First-principles data

Crystal	Space group	Functional	Remark	Formation enthalpy [eV/atom]	observed
Sc2Rh4ZnSn	R-3m, rhombohedral	PET-OMat-S (machine-learned potential)	-	-0.8	-
Ga2AlAs2Bi	P3m1, trigonal	MS2	doubtful: it includes the strain energy of another functional's geometry	-0.2	-
MgSc2Rh	P4/mmm, tetragonal	PBEsol	-	-0.5	-
Sc3Co4Zn	R-3m, rhombohedral	PET-OMat-S (machine-learned potential)	-	-0.3	-
Ru4Cu5Al3	P3m1	SOGGA	doubtful: it includes the strain energy of another functional's geometry	-0.1	-
ordered CdSnP0.5Sb1.5	C2, monoclinic	TPSS	doubtful: it includes the strain energy of another functional's geometry	0.0	-
MnP-type RhGe	-	r2SCAN+rVV10	doubtful: it includes the strain energy of another functional's geometry	-0.6	formation enthalpy = -113.8 kJ/mol, or -0.5897 eV/atom (direct synthesis calorimetry)
NiAgAl2	Imm2, orthorhombic	RPA@r2SCAN	-	-0.2	-
ordered Hg0.4Cd0.6S0.8Se0.2	I-4m2, tetragonal	r2SCAN	-	-0.5	-
Ba3Hf2Se7	I4/mmm, tetragonal	PBEsol	-	-1.7	-
Pt3AgRh4	P2/m, monoclinic	PET-OMat-S (machine-learned potential)	-	0.0	-
Mg4SSe2Te	I-42m	r2SCAN	-	-1.4	-
PbHgTe2	C2/m	PBEsol	-	-0.2	-
Pt8Zr	I4/mmm, tetragonal	BLYP	-	-0.5	-
Ga3Al3P4As2	P3m1	PBEsol+SOC	-	-0.4	-
GeHgS2	P3m1, trigonal	SCAN	-	-0.2	-
MnAl6Ga2	P-62m, hexagonal	r2SCAN	-	0.0	-
ZrTaGaC	P-6m2	PET-OMat-S (machine-learned potential)	-	-0.6	-
In3GaAl2As6	Cm	SevenNet-l3i5 (machine-learned potential)	-	-0.3	-
Ca2MnBiO6	C2/m, monoclinic	WC	doubtful: it includes the strain energy of another functional's geometry	-2.1	-
ordered Ta0.5Nb0.5As	Imm2, orthorhombic	PBEsol	-	-0.7	-
HfTa2SiC4	P3m1, trigonal	LAK	-	-0.1	-
NbMo2C2	R-3m	HSE06	-	-0.3	-
Mn2NiPd	P4/nmm	PET-OMat-S (machine-learned potential)	not the ground state	-0.1	-